compound  space group  system  method  remark  volume [Å³/atom]  measured
orthorhombic Pb2GeHgTe4  Cmmm  -  PET-OMat-S (machine-learned potential)  -  32.2  -
orthorhombic Ga6AsP5  C222  -  PET-OMat-S (machine-learned potential)  -  21.3  -
orthorhombic phosphorus trifluoride (PF3)  Ama2  at 8 GPa  HSE06+D3  -  12.4  -
tetragonal Fe2NiB  I-4  +0.5% uniaxial strain along [001]  r2SCAN  -  9.7  -
rhombohedral In6AlAs6P  R3m  -  PBEsol  -  27.0  -
Zr5B4  R-3m  -  MACE-MPA-0 (machine-learned potential)  -  16.1  -
fcc rhodium  -  +1% biaxial strain in the (110) plane  HSE06  -  13.7  unstrained Rh (Fm-3m): volume = 13.75 Å³/atom (diffraction)
monoclinic Sr3MoO6  C2/m  at 10 GPa  CHGNet 0.3.0 (machine-learned potential)  -  14.1  -
orthorhombic Ti3Co2Cu2Al  Pmm2  -  PBEsol  -  13.2  -
tetragonal strontium titanate (SrTiO3)  I4/m  +1% biaxial strain in the (001) plane  PET-OMAD-S (machine-learned potential)  -  14.2  unstrained SrTiO3 (Pm-3m): volume = 11.91 Å³/atom (diffraction)
monoclinic CH5NO2  Pc  at 2 GPa  vdW-DF2  -  8.2  -
trigonal LuAgMo2O8  P-3m1  at 10 GPa  r²SCAN+SOC  -  14.4  -
monoclinic In5Sn2  C2/m  -  GAM  -  27.5  -
Rh4AgCu  Amm2  -  PBEsol  -  13.8  -
rhombohedral CsLaSeTe  R3m  -  r2SCAN  -  40.0  -
TlMgSbBr6  P-31c  -  PET-OMat-S (machine-learned potential)  -  36.7  -
orthorhombic HfSeTe  I2_12_12_1  -  vdW-DF3-opt1  -  34.1  -
Rh2CoPtAl4  R-3m  -2% biaxial strain in the (0001) plane  r2SCAN  doubtful  12.8  -
Sr2CrTaO6  I4/m  -  PET-OMat-S (machine-learned potential)  not the ground state  12.7  -
monoclinic CsAlS2  C2/c  -2.25% uniaxial strain along [010]  PET-OMAD-S (machine-learned potential)  -  29.7  -
Ta2W4Mo  R-3m  -2.4% uniaxial strain along [0001]  PET-OMat-S (machine-learned potential)  -  16.5  -
hexagonal Ti2GeN  P6_3/mmc  -  PBEsol  -  12.5  -
hexagonal barium rhodate (BaRhO3)  P6_3/mmc  -  PBEsol  -  14.1  -
triclinic C17H22B10  P-1  at 1 GPa  r²SCAN+D3(BJ)-ATM  doubtful: the cell isn't fully relaxed  8.5  C17H22B10 (P-1) at ambient pressure: volume = 9.63 Å³/atom (293 K, diffraction)
WHf2SSe5  Cm  -  rev-vdW-DF2  -  22.4  -
orthorhombic nitrosyl chloride (NOCl)  Pnma  at 3 GPa  MACE-MPA-0+D3(BJ) (machine-learned potential)  -  16.6  -
Nb2Co2In  P4/mbm  -  r2SCAN  -  15.2  -
Mn2CoPt2Pd3  Amm2  -  PET-OMat-S (machine-learned potential)  -  14.6  -
rhombohedral Bi6O8S  R-3  at 2.5 GPa  SevenNet-l3i5 (machine-learned potential)  -  17.3  -
orthorhombic NiSiS  Pca2_1  -  MS-B86bl  -  13.9  -
MnP-type palladium monosilicide  Pnma  +1.5% uniaxial strain along [010]  r2SCAN  -  14.9  unstrained PdSi (Pnma): volume = 14.65 Å³/atom (diffraction)
tetragonal manganese mononitride (MnN)  I4/mmm  +2% biaxial strain in the (001) plane  PBEsol  -  8.8  -